Calculations on SrPbCu4O4 [I-4m2] with r²SCAN+rVV10 yield a volume of 14.5 Å³ per atom.
With AM05, we obtain for Al5Si [P-62m] a volume of 15.7 Å³ per atom.
When VIr3 (Pm-3m) is measured, the volume is 13.83 Å³/atom (diffraction). Calculations on VIr$_3$ [P6$_3$/mmc] with optB88-vdW yield a volume of 14.1 Å³ per atom.
Calculations on Ca$_2$IrCdC [P4/mmm] with SCAN yield a volume of 20.3 Å³ per atom.
Calculations on V$_2$Se$_5$ [P2$_1$/m] with rVV10 yield a volume of 23.8 Å³ per atom.
Calculations on V$_4$Ir$_6$AlIn [I4/mmm] with PET-OMat-S (machine-learned potential) yield a volume of 14.5 Å³ per atom.
Calculations on Co$_2$NiSi$_3$P$_6$ [C2] with HISS yield a volume of 16.1 Å³ per atom.
Calculations on Hg$_3$Zn$_2$Te$_5$ [I-4m2] (+2.4% [001] uniaxial strain) with r²SCAN+D3(BJ) yield a volume of 32.1 Å³ per atom.
When ScVO4 (I41/amd) is measured, the volume is 11.72 Å³/atom (diffraction). With PET-MAD-S 1.6 (machine-learned potential), we obtain for zircon-type ScVO4 [I41/amd] a volume of 11.8 Å³ per atom.
Calculations on YZnSn$_2$ [P4/nmm] (-1% equibiaxial strain in (001)) with HSE06 hybrid DFT yield a volume of 23.0 Å³ per atom.
Experimentally, unstrained AgF2 (Pbca) has a volume of 13.80 Å³/atom (diffraction). With DFT (PBEsol), we obtain for AgF2 [P21/c] (+1% biaxial strain in the (001) plane) a volume of 15.0 Å³ per atom.
Calculations on Ga$_2$TeSe [R3m] (+1.5% equibiaxial strain in (0001)) with rev-vdW-DF2 yield a volume of 28.3 Å³ per atom.